First-principles data

GFN1-xTB (tight binding) predicts that SC16 GaAs [Pa-3] (remark: without LO-TO splitting) has a highest-frequency Γ mode without LO–TO splitting of 231 cm⁻¹. Measurements on GaAs (F-43m) find a highest zone-centre phonon of 267.5 cm⁻¹ (zone-centre TO phonon).
PBEsol predicts that Cd2BeO3 [Imm2] has a theoretical E_gap of 0.45 eV.
HSE12 predicts that Ti2S [P63/mmc] (remark: without LO-TO splitting) has a highest-frequency Γ mode without LO–TO splitting of 378 cm⁻¹.
HSE06 gives ordered Mg0.2Hg0.4Zn0.4S [Imm2] a formation energy from the elements of -0.79 eV atom⁻¹.
PBEsol predicts that CuAuPtTi [I-4m2] has a formation energy from the elements of -0.51 eV atom⁻¹.
HSE06 gives Ta2GeP [Pc] a N(E) within ~0.4 eV of E_F of 0.404 states/eV per atom and a maximum zone-centre vibrational frequency of the computational cell of 376.6 cm⁻¹.
PBEsol gives Sn3AlSr [I4mm] a N(E) within ~0.2 eV of E_F of 0.394 states/eV per atom, a ħω_p (directional average) of 5.911 eV, an intraband plasma frequency ω_p (E ∥ ab) of 7.096 eV, an unscreened plasma frequency along c of 2.031 eV, a direction-averaged ρλ of 14.87 10⁻¹⁶ Ω m² and a basal-plane ρλ of 10.60 10⁻¹⁶ Ω m².
WC predicts that zinc-blende BeS (remark: without LO-TO splitting) has a highest-frequency Γ mode without LO–TO splitting of 573 cm⁻¹.
LAK gives LaTaSi [P4/nmm] (on the lattice of LaZrSi) a N(E) within ~0.2 eV of E_F of 0.762 states/eV per atom.
PBEsol gives Cu3Ag2Ta [P4mm] a mean atomic volume of 14.2 Å³/atom.
PET-OMAD-S (machine-learned potential) gives InTa2C [R3m] a formation energy from the elements of -0.45 eV atom⁻¹.
SCAN gives CaSnS2 [P4/mmm] a formation energy from the elements of -1.43 eV atom⁻¹.